DFT results

[r²SCAN] rhombohedral BiMnO3 (R3m, No. 160): heat of formation = -1.70 eV/atom
[GGA-PBEsol] tetragonal FeGe2 (P4_2/mnm, No. 136): heat of formation = -0.11 eV/atom
[GGA-PBEsol] rhombohedral Cu5HF4 (R-3m, No. 166): heat of formation = -0.66 eV/atom
[LDA] monoclinic Pb3GeSe4 (Pm, No. 6), ordered P1 structure (remark: doubtful: it includes the strain energy of another functional's geometry): heat of formation = -0.25 eV/atom
[LDA] orthorhombic Ba2GeO4 (Ama2, No. 40) (remark: doubtful: it includes the strain energy of another functional's geometry): heat of formation = -2.78 eV/atom
[GGA-PBEsol] monoclinic Fe2Rh3Pt2 (C2/m, No. 12) (remark: not the ground state): heat of formation = -0.08 eV/atom
[TPSS] CaIrO3-type Al2O3 (remark: doubtful: it includes the strain energy of another functional's geometry): heat of formation = -2.88 eV/atom; vs expt.: Al2O3 (rhombohedral, R-3c): formation enthalpy -1675.7 kJ/mol (298 K)
[GGA-PBEsol] tetragonal Ba4SbAsBr2 (I-4m2, No. 119): heat of formation = -1.61 eV/atom
[MACE-MPA-0 (machine-learned potential)] cubic NbMn2Ga (Fm-3m, No. 225): heat of formation = -0.21 eV/atom
[PET-MAD-S 1.6 (machine-learned potential)] monoclinic Zn3Sn3S4Se2 (C2/m, No. 12): heat of formation = -0.52 eV/atom
[PET-MAD-S 1.6 (machine-learned potential)] monoclinic PtNb2Te6 (C2/m, No. 12) (remark: doubtful: it includes the strain energy of another functional's geometry): heat of formation = -0.50 eV/atom
[optPBE-vdW] B2 SnTe: heat of formation = -0.06 eV/atom; vs expt.: SnTe (Fm-3m): formation enthalpy -60.67 kJ/mol (298 K, mass spectrometry of the vapour)
[GGA-PBE] monoclinic Mo2MnNi2Al10 (Cm, No. 8): heat of formation = -0.22 eV/atom
[GGA-PBEsol] orthorhombic Ba3SiSe (Imma, No. 74): heat of formation = -0.88 eV/atom
[PET-MAD-S 1.6 (machine-learned potential)] hexagonal Hf6SnBi2 (P-62m, No. 189), P-62m-type order, 42% pairs of dissimilar atoms: heat of formation = -0.19 eV/atom
[SevenNet-0 (machine-learned potential)] monoclinic Li4Si2S5O (Cm, No. 8): heat of formation = -1.19 eV/atom
[RPA@PBEsol] tetragonal Ni3Ga (I4/mmm, No. 139) (remark: doubtful: it includes the strain energy of another functional's geometry): heat of formation = -0.28 eV/atom
[HSE] rhombohedral HgCoS2 (R-3m, No. 166) (remark: doubtful: it includes the strain energy of another functional's geometry): heat of formation = -0.25 eV/atom
[GGA-PBEsol] tetragonal La2SbO2 (I4/mmm, No. 139): heat of formation = -2.78 eV/atom
[r²SCAN] trigonal B3NP2 (P3m1, No. 156): heat of formation = -0.32 eV/atom
[SCAN] tetragonal V2N (P4_2/mnm, No. 136): heat of formation = -1.02 eV/atom; vs expt.: V2N (P-31m): formation enthalpy -264.5 kJ/mol (298 K)
[GGA-PBEsol] rock-salt HfN (Fm-3m, No. 225): heat of formation = -1.96 eV/atom; vs expt.: formation enthalpy -88.2 kcal/mol (B1, 298 K)
[r2SCAN+D3(BJ)] orthorhombic CIP (Pmmn, No. 59): heat of formation = 0.87 eV/atom
[HSE] monoclinic Cu2CdGeSe3Te (Cm, No. 8) (remark: doubtful: it includes the strain energy of another functional's geometry): heat of formation = -0.42 eV/atom
[HSE] orthorhombic MgCdHg2Te4 (Pmm2, No. 25): heat of formation = -0.54 eV/atom
[r²SCAN] monoclinic PbMgSSe (P2/m, No. 10): heat of formation = -0.95 eV/atom
[PET-MAD-S 1.6 (machine-learned potential)] tetragonal LaAg2Cd2 (I4/mmm, No. 139): heat of formation = -0.21 eV/atom
[GGA-PBEsol] cubic Cs2NaRhF6 (Fm-3m, No. 225): heat of formation = -2.43 eV/atom
[r2SCAN-L] tetragonal Pt5CuP (P4/mmm, No. 123) (remark: doubtful: it includes the strain energy of another functional's geometry): heat of formation = -0.22 eV/atom
[r²SCAN] SnPb2STe2 (C2/m): heat of formation = -0.44 eV/atom
[LDA] FeTe (P63/mmc) (remark: doubtful): heat of formation = -0.07 eV/atom
[MACE-MPA-0 (machine-learned potential)] rhombohedral LiAl2NbO6 (R3, No. 146): heat of formation = -2.82 eV/atom